- Al5Ni2Ru3 in P2/m, No. 10, under biaxial strain of +1.5% in the (001) plane: GGA-PBEsol average DOS within approximately ±0.2 eV of the Fermi level 0.249 states/eV per atom, elastic strain energy 6.054 meV/atom, mean in-plane stress σ∥ (positive = tensile) 5.256 GPa
- SnCuPd2 in P4/mmm, No. 123: rMS-RPBEl average DOS within approximately ±0.2 eV of the Fermi level 0.383 states/eV per atom, average vF 6.948 10⁵ m/s
- PdWZr6 in I4/mmm, No. 139, cell parameters taken from Nb6WPd: GGA-PBEsol bulk modulus K 204 GPa
- SmSF in P4/nmm, No. 129, under an applied pressure of 16 GPa: HSE magnetic moment per atom 1.7 μB/atom
- Cu3Ti2 in I4/mmm, No. 139, under biaxial strain of -1% in the (001) plane: r²SCAN (remark: doubtful) elastic strain energy 1.120 meV/atom, mean in-plane stress σ∥ (positive = tensile) -1.442 GPa
- Mn8Te3Se5 in Cm, No. 8, cell parameters taken from Zn8Te3Se5: DFT-LDA average DOS within approximately ±0.4 eV of the Fermi level 1.011 states/eV per atom, spin polarization near the Fermi level -10.87 %, largest atomic spin magnetic moment 4.185 μ_B
- RuLaGe2 in P2_1/m, No. 11: GGA-PBEsol average volume per atom 20 Å^3/atom
- rhombohedral S in R-3: DFT-LDA (remark: without LO-TO splitting) top zone-centre optical mode 440 cm⁻¹; vs experiment: highest zone-centre phonon 471 cm⁻¹ (183 K, Raman)
- Al2GaInN4 in P3m1, No. 156: GGA-PBEsol calculated band-gap energy 1.1 eV
- Mn2Mg2S3Se in Cm, No. 8, uniaxial [001] strain of +1%: PBEsol+DMFT largest long-lived d-shell local moment in the paramagnetic state 4.802 μ_B, largest equal-time local magnetic moment of any d shell 4.823 μ_B
- InPS3Se in P1, No. 1: GGA-PBEsol mh* (harmonic average over directions) 0.716 m0, polycrystalline shear modulus in the Voigt-Reuss-Hill approximation 12.04 GPa, isotropic Young's modulus in the Voigt–Reuss–Hill (VRH) scheme 30.23 GPa, Poisson's ratio (Hill) 0.256, polycrystalline longitudinal sound velocity 3.196 km/s
- Co5Hf4Mg in P4/mmm, No. 123: WC average DOS within approximately ±0.2 eV of the Fermi level 0.985 states/eV per atom
- mercury oxide in P6_3mc, No. 186: rev-vdW-DF2 (remark: doubtful) average volume per atom 18 Å^3/atom; vs experiment: HgO (Imm2): volume 16.13 Å³/atom (diffraction)
- coesite (SiO2) in C2/c, +2% biaxial strain in the (100) plane: HSE absorption edge at α = 10 μm⁻¹ 9.251 eV, 589 nm reflectivity 4.518 %, refractive index at a wavelength of 589 nm 1.540, k at 589 nm 0.000, refractive index at a wavelength of 193 nm 1.642, k at 193 nm 0.000; vs experiment: unstrained SiO2 (coesite, monoclinic, C2/c): refractive index 1.599 (at 589 nm)
- Zn3Hg3Se4Te2 in P3m1, No. 156, under biaxial strain of +3% in the (0001) plane: r²SCAN elastic strain energy 13.07 meV/atom, mean in-plane stress σ∥ (positive = tensile) 2.470 GPa
- FeTeSe in P2/m, No. 10: PET-OMat-S (machine-learned potential) formation energy -0.2 eV per atom
- Ti2Hf3S5Se5 in Cm, No. 8: HSE06+D3(BJ) calculated band-gap energy 0.7 eV
- Zr4Co2NiZn in R-3m: HSE03 calculated band-gap energy 0.0 eV
- C14H16Ag2N6O8 in P-1, No. 2, under an applied pressure of 4 GPa: HSE06+D3(BJ) average volume per atom 9 Å^3/atom; vs experiment: C14H16Ag2N6O8 (P-1) at ambient pressure: volume 10.18 Å³/atom (153 K, diffraction)
- Zn3Mg4Se5Te2 in R3m, No. 160: SevenNet-l3i5 (machine-learned potential) average volume per atom 22 Å^3/atom
- rutile VO2 in P42/mnm, +4.5% shear strain between [001] and [100]: r2SCAN+D3(BJ) magnetic moment per atom 0.3 μB/atom
- C8H2Cl4O4 in C2/m, at 6 GPa: evGW0@r2SCAN calculated band-gap energy 5.4 eV
- Sn3Hg2Pb3S8 in Cm, No. 8: PET-OMAD-S (machine-learned potential) (remark: without LO-TO splitting) top zone-centre optical mode 232 cm⁻¹
- Ir2ZrSi in Cmcm, No. 63: vdW-DF-cx average DOS within approximately ±0.2 eV of the Fermi level 0.577 states/eV per atom